Compound	Space group	System	Functional	Remark	Result	experiment
Zr2InS3	P-3m1	on the lattice of Zr2InSe3	PBE	-	average distance from each atom to its closest neighbor 2.812 angstrom; average distance from the S site to its first coordination shell 2.642 angstrom	-
InGaAl2Sb4	Pm	-	PET-MAD-S 1.6 (machine-learned potential)	-	B0 48 GPa	-
Cu2GaAlO4	P-3m1	(0001) in-plane biaxial strain of +1%	MACE-MPA-0 (machine-learned potential)	without LO-TO splitting	highest-frequency Γ mode without LO–TO splitting 719 cm-1	-
PtNiCu2	C2/m	-	PBEsol	-	ΔHf -0.10 eV atom⁻¹	-
SiNbN2	P3m1	-	MACE-MPA-0 (machine-learned potential)	-	cell volume per atom 11.3 Å³/atom	-
BiTeCl	P63mc	-	HSE06	-	calculated electronic band gap 1.68 eV	band gap 0.7 eV (polar hexagonal layered, optical spectroscopy)
LiBiO2	P63/mmc	-	PBE	-	ρ_calc 5.949 g/cc; average distance from each atom to its closest neighbor 1.949 angstrom; unit-cell edge length a 3.651 angstrom; c 11.99 angstrom; mean Li-site bond distance (CN = 2) 1.789 angstrom	-
MnCoB2	Pmn21	uniaxial [100] strain of -0.8%	PBE	-	electronic density of states near the Fermi level (within about 0.2 eV) 0.512 states/eV per atom; spin polarization ratio near the Fermi energy -44.37 %; maximum site-projected spin moment 1.776 Bohr magnetons; strain-induced change in total energy 0.588 meV/atom; σ (uniaxial, tension positive) -2.819 GPa	-
Cs2PbGeI6	P4/mmm	-	PET-OMat-S (machine-learned potential)	-	elastic stiffness coefficient c44 4.73 GPa	-
Pr3Ni6Ga2	Im-3m	-	PBE	-	ΔHf -0.43 eV atom⁻¹	-
ordered Hf0.5Zr0.5B	P4/mmm	-	PBE	-	ΔHf -0.40 eV atom⁻¹	-
Fe6Co5Ni	Cmmm	(100) in-plane biaxial strain of +2%	PET-OMat-S (machine-learned potential)	-	cell volume per atom 11.6 Å³/atom	-